Calculated properties

| compound | space group | system | functional | remark | result | measured |
|---|---|---|---|---|---|---|
| Cd2OSe | I-42d, tetragonal | - | PET-OMat-S (machine-learned potential) | - | lowest optical phonon at the zone centre (negative if imaginary) 45.03 cm⁻¹ | - |
| CdMg4SSe4 | Imm2, orthorhombic | - | PBEsol | - | bulk modulus 50 GPa | - |
| SnGe4Se4Te | R3m, rhombohedral | +1.5% isotropic strain within the (0001) plane | r2SCAN | - | volume 25.6 Å³/atom | - |
| AgYSn2 | P4/mmm, tetragonal | - | r2SCAN-L | - | calculated band gap 0.00 eV | - |
| CaNiC2 | Amm2, orthorhombic | - | r2SCAN | - | formation energy -0.32 eV/atom | - |
| HfS2 | R-3m | - | r2SCAN | - | calculated band gap 1.41 eV | HfS2 (1T layered, P-3m1): band gap 2.0 eV |
| BaCo2Ge2 | I4/mmm, tetragonal | - | PBEsol+SOC | - | density of states within about 0.2 eV of the Fermi level 0.401 states/eV per atom | - |
| KCoO2 | P4/nmm, tetragonal | +1% isotropic strain within the (001) plane | HSE06 | not the ground state | lattice constant a 3.844 Å; lattice constant c 7.936 Å; density 3.683 g/cm³; mean distance to the nearest neighbour 2.056 Å; shortest distance from O to its first shell of neighbours 1.719 Å; longest distance from O to its first shell of neighbours 2.054 Å | unstrained KCoO2 (P4/nmm): a = 3.811, c = 7.908 Å (powder diffraction); unstrained KCoO2 (tetragonal, P4/nmm): density 3.65 g/cm³ (powder, directly measured, not X-ray density) |
| ordered In0.5Ga0.5 | Cmcm, orthorhombic | at the lattice parameters of InAl | PBEsol | - | density of states within about 0.2 eV of the Fermi level 0.396 states/eV per atom; mean Fermi velocity 11.52 10⁵ m/s | - |
| ordered Sc0.875Al0.125N | Cmmm, orthorhombic | - | PBEsol | - | volume 10.8 Å³/atom | - |
| Cs4Li4Te3Se | I4mm, tetragonal | - | DD-r2SCANH | - | calculated smallest direct gap 3.973 eV | - |
| wurtzite GaN | P63mc | +2.4% uniaxial strain along [11-20] | GFN1-xTB (tight binding) | - | energy relative to the unstrained cell 3.329 meV/atom; uniaxial stress, positive in tension 3.414 GPa | - |
| Ba2RhPd | R3m | +2.25% uniaxial strain along [1-100] | HSE06 | - | lowest optical phonon at the zone centre (negative if imaginary) 45.64 cm⁻¹ | - |
| ordered In0.5Al0.5Sb | Cmmm, orthorhombic | - | optB88-vdW | doubtful | density of states within about 0.2 eV of the Fermi level 0.481 states/eV per atom; mean Fermi velocity 8.261 10⁵ m/s | - |
| 1T-NbTe2 | - | uniaxial [11-20] strain of +2.25% | vdW-DF-C09 | without LO-TO splitting | highest zone-center phonon frequency 253 cm-1 | unstrained NbTe2 (monoclinic distorted 1T, C2/m): highest zone-centre phonon 254.1 cm⁻¹ (Raman spectroscopy) |
| SnTi2Te6 | P-31m | - | r2SCAN+D3(BJ) | without LO-TO splitting | highest zone-center phonon frequency 247 cm-1 | - |
| ZrAu | P4/nmm, tetragonal | - | PET-OMAD-S (machine-learned potential) | - | formation energy -0.57 eV/atom | - |
| CaPdAg4 | F-43m, cubic | - | SevenNet-l3i5 (machine-learned potential) | - | formation energy -0.20 eV/atom | - |
| ordered MgS0.25Te0.75 | Cm, monoclinic | - | LDA | - | volume 30.0 Å³/atom | - |
| AgBiF4 | I41/amd | - | WC | doubtful | hole mass (harmonic mean over directions) 6.464 m_e | - |
| L12 Ni3Ge | - | - | LDA | - | volume 10.6 Å³/atom | - |
| LaPrSc2Pt4Zn2 | C222 | - | PBEsol | - | formation energy -0.93 eV/atom | - |
| MgMn2O3 | Immm, orthorhombic | at the lattice parameters of MgCu2O3 | r2SCAN+rVV10 | - | density of states within about 0.4 eV of the Fermi level 0.101 states/eV per atom; spin polarisation near the Fermi level 35.85 %; largest spin moment on one atom 4.205 μB | - |
| MgMoRh2 | Cmmm, orthorhombic | - | HSE06 | - | calculated band gap 0.00 eV | - |
| BaIr2Si2 | I4/mmm, tetragonal | - | r2SCAN | - | resistivity times mean free path, ρλ (along c) 22.22 10⁻¹⁶ Ω m² | - |
| Ta2W4Mo | R-3m, rhombohedral | - | PBEsol | - | bulk modulus 284 GPa | - |
| Ba3SrO4 | Cmmm | - | MACE-MPA-0 (machine-learned potential) | - | formation energy -2.64 eV/atom | - |
| AsSe2S3F | P1, triclinic | - | evGW0@r2SCAN | - | calculated smallest direct gap 2.321 eV | - |
| CaAgRhH6 | F-43m, cubic | uniaxial [001] strain of -1.5% | PBEsol | - | energy relative to the unstrained cell 0.480 meV/atom; uniaxial stress, positive in tension -1.109 GPa | - |
| CoRh2Au | I-4m2, tetragonal | - | PBEsol | - | bulk modulus 224 GPa | - |
| LuSbO4 | P2/c | - | PBEsol | - | lowest optical phonon at the zone centre (negative if imaginary) 90.74 cm⁻¹; mean electronic relative permittivity 4.474; long-wavelength refractive index (mean over directions) 2.115 | - |
| Li4CaSb2 | R-3m, rhombohedral | - | PET-OMat-S+D3(BJ) (machine-learned potential) | - | volume 20.4 Å³/atom | - |